PdNiGe2 (space group Pmn21) / SevenNet-0 (machine-learned potential) / shear modulus (Hill average) 22.07 GPa / Young's modulus (Hill average) 62.34 GPa
Ag2Tl2AsCl (space group Pmn21) / SevenNet-0 (machine-learned potential) / shear modulus (Hill average) 5.12 GPa / Young's modulus (Hill average) 14.33 GPa / Poisson's ratio (Hill average) 0.401 / longitudinal speed of sound in a polycrystal 2.087 km/s / transverse speed of sound in a polycrystal 0.848 km/s / elastic Debye temperature 93.48 K
Si3Ge (space group P-4m2) / PET-MAD-S 1.6 (machine-learned potential) / shear modulus (Hill average) 52.24 GPa / Young's modulus (Hill average) 129.5 GPa / energy of mixing from Si and Ge in the Fd-3m structure 2.159 meV/atom / Poisson's ratio (Hill average) 0.240 / longitudinal speed of sound in a polycrystal 6.975 km/s / transverse speed of sound in a polycrystal 4.081 km/s
Si5C3Ge2 (space group R3m) / SevenNet-0 (machine-learned potential) / shear modulus (Hill average) 33.91 GPa / Young's modulus (Hill average) 92.16 GPa / elastic constant C11 155.2 GPa / elastic constant C12 57.80 GPa / elastic constant C13 102.5 GPa / elastic constant C33 165.5 GPa
NbZr2TiSi4 (space group Pm) / PET-OMAD-S (machine-learned potential) / shear modulus (Hill average) 92.99 GPa / Young's modulus (Hill average) 230.6 GPa / highest zone-centre vibration of the computed cell 418.7 cm⁻¹
Ga8Se5S3 (space group P3m1) / MACE-MPA-0+D3(BJ) (machine-learned potential) / shear modulus (Hill average) 21.46 GPa / Young's modulus (Hill average) 53.76 GPa / elastic constant C11 99.64 GPa / elastic constant C12 30.52 GPa / elastic constant C13 11.62 GPa / elastic constant C33 47.41 GPa
TiNbO4 (space group P-421m) / SevenNet-l3i5 (machine-learned potential) / shear modulus (Hill average) 78.38 GPa / Young's modulus (Hill average) 208.2 GPa / elastic constant C11 247.5 GPa / elastic constant C12 180.4 GPa / elastic constant C13 152.3 GPa / elastic constant C33 361.1 GPa
BaSbCl (space group Cc) / PET-OMAD-S (machine-learned potential) / shear modulus (Hill average) 7.86 GPa / Young's modulus (Hill average) 21.44 GPa / Poisson's ratio (Hill average) 0.364 / longitudinal speed of sound in a polycrystal 2.848 km/s / transverse speed of sound in a polycrystal 1.316 km/s / elastic Debye temperature 133.8 K
SnPb3Se2S2 (space group Pmm2) / SevenNet-0 (machine-learned potential) / shear modulus (Hill average) 11.30 GPa / Young's modulus (Hill average) 30.56 GPa / highest zone-centre vibration of the computed cell 195.6 cm⁻¹ / Poisson's ratio (Hill average) 0.352 / longitudinal speed of sound in a polycrystal 2.655 km/s / transverse speed of sound in a polycrystal 1.269 km/s
FeCoAs2 (space group Pmn21) / MACE-MPA-0 (machine-learned potential) / shear modulus (Hill average) 88.97 GPa / Young's modulus (Hill average) 222.1 GPa / Poisson's ratio (Hill average) 0.248 / longitudinal speed of sound in a polycrystal 5.686 km/s / transverse speed of sound in a polycrystal 3.292 km/s / elastic Debye temperature 458.2 K
zinc-blende InSb (space group F-43m) / DFT (PBE) (remark: doubtful: the k-mesh, or the interpolation on it, may be too coarse) / shear modulus (Hill average) 13.74 GPa / Young's modulus (Hill average) 36.64 GPa / elastic constant C11 50.23 GPa / elastic constant C12 29.96 GPa / elastic constant C44 16.84 GPa / Poisson's ratio (Hill average) 0.334 [measured: shear modulus = 22.1 GPa (isotropic average of measured elastic constants), Young's modulus = 61.9 GPa (zincblende, isotropic polycrystal average), C11 = 67.2 GPa (single crystal, 298 K, adiabatic), C12 = 37.88 GPa (sphalerite, single crystal, extrapolated to 0 K), C44 = 30.2 GPa (cubic, single crystal, 298 K), Poisson's ratio = 0.27 (sphalerite)]
PtPdSi2 (space group Pmc21) / PET-OMAD-S (machine-learned potential) / shear modulus (Hill average) 60.49 GPa / Young's modulus (Hill average) 162.4 GPa / Poisson's ratio (Hill average) 0.342 / longitudinal speed of sound in a polycrystal 4.998 km/s / transverse speed of sound in a polycrystal 2.447 km/s / elastic Debye temperature 334.0 K
HfGeSi4N8 (space group P1) / GFN1-xTB (tight binding) / shear modulus (Hill average) 54.13 GPa / Young's modulus (Hill average) 147.1 GPa / highest zone-centre vibration of the computed cell 891.0 cm⁻¹ / Poisson's ratio (Hill average) 0.359 / longitudinal speed of sound in a polycrystal 7.009 km/s / transverse speed of sound in a polycrystal 3.290 km/s
chalcopyrite copper indium diselenide / DFT (PBE) (remark: doubtful) / shear modulus (Hill average) 21.11 GPa / Young's modulus (Hill average) 55.96 GPa / elastic constant C11 69.91 GPa / elastic constant C12 44.81 GPa / elastic constant C13 45.10 GPa / elastic constant C33 70.70 GPa [measured: shear modulus = 21.81 GPa (polycrystal, 295 K, from pulse-echo speeds of sound), Young's modulus = 68.8 GPa (chalcopyrite, ultrasound)]
Zn4Se2STe (space group Pmm2) / Stillinger-Weber (force field) / shear modulus (Hill average) 35.17 GPa / Young's modulus (Hill average) 92.46 GPa / highest zone-centre vibration of the computed cell 429.3 cm⁻¹ / Poisson's ratio (Hill average) 0.314 / longitudinal speed of sound in a polycrystal 5.044 km/s / transverse speed of sound in a polycrystal 2.625 km/s
In4Ga4As4Bi3Sb (space group R3m) / PET-OMat-S (machine-learned potential) / shear modulus (Hill average) 23.46 GPa / Young's modulus (Hill average) 59.17 GPa / elastic constant C11 78.47 GPa / elastic constant C12 28.17 GPa / elastic constant C13 18.28 GPa / elastic constant C33 85.21 GPa
TiAl3O6 (space group R3) / MACE-MPA-0 (machine-learned potential) / shear modulus (Hill average) 110.8 GPa / Young's modulus (Hill average) 283.7 GPa / highest zone-centre vibration of the computed cell 687.7 cm⁻¹ / energy of mixing from Al2O3 and Ti2O3 in the R-3c structure 66.07 meV/atom / Poisson's ratio (Hill average) 0.280 / longitudinal speed of sound in a polycrystal 9.440 km/s
Hf3Zr2C5 (space group R-3m) / PET-OMAD-S (machine-learned potential) / shear modulus (Hill average) 153.9 GPa / Young's modulus (Hill average) 376.1 GPa / elastic constant C11 421.4 GPa / elastic constant C12 113.5 GPa / elastic constant C13 140.0 GPa / elastic constant C33 395.9 GPa
Ti2IrNiSi2 (space group Pmn21) / MACE-MPA-0 (machine-learned potential) / shear modulus (Hill average) 81.41 GPa / Young's modulus (Hill average) 212.1 GPa / Poisson's ratio (Hill average) 0.303 / longitudinal speed of sound in a polycrystal 6.022 km/s / transverse speed of sound in a polycrystal 3.204 km/s / elastic Debye temperature 441.6 K
Al5Ga3B2As10 (space group R3m) / PET-OMat-S (machine-learned potential) / shear modulus (Hill average) 42.48 GPa / Young's modulus (Hill average) 106.1 GPa / elastic constant C11 127.7 GPa / elastic constant C12 43.10 GPa / elastic constant C13 34.42 GPa / elastic constant C33 156.0 GPa
InSc3O6 (space group R3) / MACE-MPA-0 (machine-learned potential) / shear modulus (Hill average) 76.41 GPa / Young's modulus (Hill average) 198.4 GPa / elastic constant C11 282.0 GPa / elastic constant C12 132.6 GPa / elastic constant C13 101.9 GPa / elastic constant C33 246.0 GPa
ZnCdIn2Al2O8 (space group Imm2) / MACE-MPA-0 (machine-learned potential) / shear modulus (Hill average) 61.69 GPa / Young's modulus (Hill average) 162.5 GPa / highest zone-centre vibration of the computed cell 658.8 cm⁻¹ / energy of mixing from CdInAlO4 and ZnInAlO4 in the Imma structure 7.975 meV/atom / Poisson's ratio (Hill average) 0.317 / longitudinal speed of sound in a polycrystal 6.299 km/s
IrPtSi2 (space group P21/m) / SevenNet-0 (machine-learned potential) / shear modulus (Hill average) 29.92 GPa / Young's modulus (Hill average) 84.13 GPa
Fe3Ni5B4 (space group Pm) / SevenNet-l3i5 (machine-learned potential) / shear modulus (Hill average) 86.51 GPa / Young's modulus (Hill average) 228.7 GPa / highest zone-centre vibration of the computed cell 544.3 cm⁻¹ / energy of mixing from Ni2B and Fe2B in the I4/mcm structure 50.4 meV/atom